Computed values

r²SCAN+D3 run on NaCl-type strontium sulphide finished: calculated smallest direct gap = 3.36 eV; vs experimental value: smallest direct gap 4.83 eV (NaCl type, single crystal, 2 K, direct gap at X point)
G0W0@HSE06 run on pyrite-type zinc disulfide, r2SCAN-optimized structure finished: calculated smallest direct gap = 3.38 eV
CAM-B3LYP run on AgTaO3 (silver tantalate) in R3c, r2SCAN-optimized structure finished: calculated smallest direct gap = 6.61 eV
G0W0@PBE run on 1:2 ordered perovskite barium magnesium tantalate, r2SCAN-optimized structure finished: calculated smallest direct gap = 5.45 eV
HSEsol run on NiTa2O6 (nickel tantalate) in P42/mnm finished: calculated smallest direct gap = 4.52 eV
LAK run on Sr3Cu2Sc2O5S2 in I4/mmm, r2SCAN-optimized structure finished: calculated smallest direct gap = 2.57 eV; vs experimental value: band gap 3.14 eV (undoped)
r²SCAN-L run on NbS2Cl2 in C2/m finished: calculated smallest direct gap = 1.57 eV
r²SCANh run on zinc-blende GaAs in F-43m finished: calculated smallest direct gap = 1.49 eV; vs experimental value: band gap 1.42 eV (300 K)
r²SCANh run on half-Heusler LiCdP, r2SCAN-optimized structure finished: calculated smallest direct gap = 1.56 eV; vs experimental value: band gap 1.3 eV (half-Heusler)
DD-r²SCANH with spin-orbit coupling run on orthorhombic I in Cmce, on the r2SCAN+rVV10 structure finished: calculated smallest direct gap = 1.77 eV; vs experimental value: band gap 1.3 eV
PBE0 run on B6P (boron subphosphide) in R-3m, r2SCAN-optimized structure finished: calculated smallest direct gap = 4.20 eV
RPBE run on KAg2PS4 in I-42m finished: calculated smallest direct gap = 2.06 eV
PBE0 run on α-tellurium dioxide in P41212, r2SCAN-optimized structure finished: calculated smallest direct gap = 4.94 eV; vs experimental value: smallest direct gap 3.79 eV (alpha-TeO2 (paratellurite), powder, diffuse reflectance spectroscopy)
TASK run on chalcopyrite magnesium silicon phosphide, r2SCAN-optimized structure finished: calculated smallest direct gap = 2.16 eV; vs experimental value: band gap 2.03 eV (chalcopyrite)
revTPSS run on chalcopyrite silver gallium telluride finished: calculated smallest direct gap = 0.47 eV; vs experimental value: band gap 1.32 eV
PBEsol run on GaCl3 (gallium(III) chloride) in C2/m finished: calculated smallest direct gap = 4.14 eV
RPBE run on α-FeP4 in P21/c finished: calculated smallest direct gap = 0.92 eV; vs experimental value: band gap 0.32 eV (monoclinic, 300 K, thermal gap, twice the resistivity activation energy, resistivity vs temperature)
r²SCAN+D3 run on LiZnPO4 (lithium zinc phosphate) in Cc finished: calculated smallest direct gap = 5.08 eV
HSE06 run on Tl2Hg3Se4 (thallium mercury selenide) in C2/c, at the r2SCAN+rVV10 geometry finished: calculated smallest direct gap = 1.91 eV; vs experimental value: optical gap 1.57 eV (at an unstated temperature)
HSE06+D3 run on Th3N4 in R-3m finished: calculated smallest direct gap = 2.80 eV
revTPSS run on cubic BaF2 in Fm-3m finished: calculated smallest direct gap = 7.31 eV; vs experimental value: smallest direct gap 11.0 eV (fluorite, single crystal, Γ15-Γ1 interband transition, above exciton peak, reflection spectra)
B3LYP run on LiCa3OsO6 (lithium calcium osmium oxide) in R-3c finished: calculated smallest direct gap = 2.90 eV
B3LYP run on Mn2O3 (dimanganese trioxide) in Pbca finished: calculated smallest direct gap = 2.51 eV; vs experimental value: Mn2O3 (ζ, perovskite, P-1): band gap 0.45 eV (direct)
PBE0 run on BiMg2VO6 (bismuth magnesium vanadium oxide) in Pnma finished: calculated smallest direct gap = 5.42 eV